ScInO₃ (R3̄, no. 148), (0001) surface plane, 19.1 Å thick
functional: DFT (r2SCAN)
surface energy: 1.4 J/m²

ordered Sn₀.₇₅Ge₀.₂₅ (C2/c, no. 15)
functional: DFT-PBEsol
lattice constant a: 6.236 Å
lattice constant b: 16.01 Å
lattice constant c: 4.246 Å
density: 7.182 g/cm³
mean distance to the nearest neighbour: 2.854 Å
β of the conventional cell: 110.7 °

Ag₂BiO₃ (Pc, no. 7), neutral Bi vacancy (VBi) (site 2 of 2), vs. pure elements, 24 atoms/cell
functional: DFT-PBE
remark: doubtful: it includes the strain energy of another functional's geometry
formation energy: 4.6 eV

ZnSe, (101̄0) surface slab, ≈10-Å-thick layer
functional: DFT-PBE
calculated smallest direct gap: 1.768 eV

ZrVSi₄ (F222, no. 22)
functional: WC
calculated band gap: 0.0 eV

TaCo2Al (P4/mmm), (110) surface, 3.9 Å film
functional: DFT-PBEsol
work function: 4.4 eV

Fe₂PtNi (Pmmm, no. 47), (110) surface plane, 6.4 Å thick
functional: DFT-PBEsol
work function: 5.1 eV

tetragonal LaOBiS₂
functional: PBE+D3
calculated band gap: 0.8 eV
lab value: band gap 1.0 eV (tetragonal layered, CeOBiS2 type, powder, diffuse reflectance)

ordered Si₀.₅Ge₁.₅N₂O (P1, no. 1), S replacing N (SN) (site 2 of 4), 1 in every 12 substituted
functional: DFT-PBE
net spin moment of the cell: 0.925 μB
largest spin moment on one atom: 0.249 μB

PdNiAg₂ (Pmmm, no. 47)
functional: EAM (force field)
shear modulus (Hill average): 41.38 GPa
Young's modulus (Hill average): 113.2 GPa
Poisson's ratio (Hill average): 0.368
longitudinal speed of sound in a polycrystal: 4.350 km/s
transverse speed of sound in a polycrystal: 1.990 km/s
elastic Debye temperature: 270.0 K

ZrO₂ (P4₂/nmc, no. 137), (100) surface plane, 7.2 Å thick
functional: DFT-PBEsol
calculated smallest direct gap: 3.533 eV
lab value: ZrO2 (tetragonal, P42/nmc): smallest direct gap 5.87 eV (film, nanostructure, 5 nm layers in Al2O3 nanolaminate, Al2O3 absorption subtracted, optical transmission and reflection)

ZrSnSe₄ (P3̄m1, no. 164), Bi replacing Sn (BiSn), 1 in every 4 substituted
functional: PBE0
remark: doubtful
net spin moment of the cell: 0.500 μB
largest spin moment on one atom: 0.051 μB

In₂GaTe₃ (P3̄m1, no. 164), neutral In vacancy (VIn), simulation box of 24 atoms
functional: DFT-PBE
remark: doubtful
density of states within about 0.4 eV of the Fermi level: 0.397 states/eV per atom

SiS₂ (P2₁/c, no. 14), 2D slab, thickness of 2 layers
functional: PBE+D3(BJ)
cleavage energy: 0.3 J/m²

ordered MgSe₀.₄Te₀.₆ (C2/m, no. 12), Mn replacing Mg (MnMg) (site 3 of 3), 1 in every 15 substituted
functional: WC
remark: doubtful: it includes the strain energy of another functional's geometry
substitution energy: 1.9 eV

IrCo₂Ni, (100) surface slab, ~10 Å thick ({100} of the parent tetragonal lattice), outermost Co replaced by Al
functional: DFT-PBE
mean distance to the nearest neighbour: 2.472 Å
height between the outermost atoms: 8.821 Å
distance from a replaced site to the nearest atom of the rest of the film: 2.447 Å

zincblende Sn₀.₅Ge₀.₅, neutral F interstitial defect (Fᵢ), simulation box of 32 atoms
functional: DFT-PBEsol
remark: doubtful
density of states within about 0.4 eV of the Fermi level: 0.131 states/eV per atom

Ga₃SbAs₂ (P3m1, no. 156), (112̄0) surface plane, 4.2 Å thick
functional: DFT-PBE
surface energy: 0.4 J/m²

ordered WSe₁.₅S₀.₅ (Cm, no. 8), 2D slab, thickness of 2 layers
functional: HSE06@PBE
calculated smallest direct gap: 1.786 eV

InAl2Sb3 (P3m1), (11-20) surface, 4.5 Å film
functional: DFT-PBE
ionization energy: 5.0 eV

B2 RbCl, (110) surface plane, 11.0 Å thick
functional: DFT-PBEsol
surface energy: 0.2 J/m²

half-Heusler TaFeSb
functional: DFT-PBEsol
formation energy: -0.4 eV per atom

Zn2SO (P-4m2)
functional: PET-OMAD-S+D3(BJ) (machine-learned potential)
elastic Debye temperature: 349.4 K

SiO₂, (100) surface slab, ca. 8 Å thick, outermost oxygen exchanged for sulfur
functional: PBEsol+D3(BJ)
electron affinity: 3.8 eV

1T-TaS₂, 2D slab, 1 ML
functional: DFT (r2SCAN)
density of states within about 0.2 eV of the Fermi level: 0.467 states/eV per atom

Pb2SeS (P4/mmm)
functional: B3PW91
calculated band gap: 1.2 eV
lab value: PbS0.5Se0.5 (alloy, Fm-3m): band gap 0.33 eV (300 K)

ordered ThSi₀.₅Ge₀.₅O₄ (I4̄m2, no. 119), B replacing Ge (BGe), 1 in every 4 substituted
functional: PET-OMat-S (machine-learned potential)
substitution energy: 0.1 eV

K₄ZnP₂ (R3̄m, no. 166)
functional: r2SCAN+D3(BJ)
remark: doubtful: it includes the strain energy of another functional's geometry
formation energy: -0.5 eV per atom

ordered AlP₀.₂₅As₀.₇₅ (Cm, no. 8), neutral antisite P on the As sublattice (PAs) (site 2 of 4), simulation box of 32 atoms
functional: HSE06@PBE
calculated gap between filled and empty levels: 2.009 eV

AlN, (101̄0) surface slab, ≈14-Å-thick layer
functional: PBE+D3
ionization energy: 5.7 eV

Zn₆S₂Se₃Te (Pm, no. 6), neutral S vacancy (VS) (site 2 of 2), simulation box of 24 atoms
functional: PBE0@PBE
calculated widest gap near the Fermi level: 2.518 eV
calculated gap between filled and empty levels: 2.518 eV

FeCo2Si (Fm-3m)
functional: DFT-PBEsol
magnetic moment: 1.3 μB per atom
lab value: saturation moment per atom 1.492 μB (L2_1 Heusler, 5 K, SQUID magnetometry)